First-principles data

compound & space group & experiment & method & volume [Å^3/atom] \\
\hline
Bi2TeS2 & Pnma & - & r2SCAN+D4 & 28.5 \\
PbLa7GaAl7O24 & P1 & - & HSEsol & 10.7 \\
Ba$_2$CuInO$_3$Te & P4/nmm & - & r2SCAN+rVV10 & 19.3 \\
Ru15IrSi16 & Fm-3m & - & r2SCAN & 12.4 \\
YbCoSi & Pnma & - & r2SCAN & 16.1 \\
In$_3$Sb$_4$Se$_3$ & P-3m1 & - & r2SCAN & 33.8 \\
LiGaAl2O2N2 & P-4m2 & - & HSE06 & 10.4 \\
Ni2Hf7O12 & I-4m2 & - & r2SCAN & 11.7 \\
(H$_3$O)$_3$(NO$_2$)(NO$_3$)$_4$ & P6$_3$ & - & r2SCAN+rVV10 & 10.0 \\
Cu12Sb3AsS16 & Amm2 & - & r2SCAN+rVV10 & 18.8 \\
CoCr$_3$Cl$_{12}$ & R-3 & - & r2SCAN+U+rVV10 & 21.8 \\
GeRuO$_4$ & Cmmm & - & r2SCAN & 10.0 \\
NaNi$_{17}$CuIn$_{36}$Sn$_5$ & P1 & - & r2SCAN & 19.5 \\
Mg$_4$Se$_3$Cl$_2$ & Fdd2 & - & r2SCAN+rVV10 & 21.2 \\
BaCoN & Pnma & - & r2SCAN & 20.8 \\
TiRu$_4$AlSi$_2$ & P4/mmm & - & r2SCAN & 12.9 \\
Sr$_3$LuInO$_6$ & R-3c & - & r2SCAN & 15.0 \\
Cs$_2$BaMgH$_6$ & Fm-3m & - & r2SCAN & 19.8 \\
TlV$_8$Se$_{14}$S$_2$ & Pm & - & r2SCAN & 25.4 \\
ScNbO4 & Cmcm & - & r2SCAN & 14.2 \\
wurtzite MgSe & - & - & r2SCAN & 26.3 \\
HgIn$_2$S$_4$ & Fd-3m & volume 22.57 Å³/atom (diffraction) & r2SCAN & 23.4 \\
BiAl(BO₃)₂ & P6₃/m, No. 176 & - & r2SCAN & 10.2 \\
Ba$_3$PtN & Cmcm & - & r2SCAN & 31.3 \\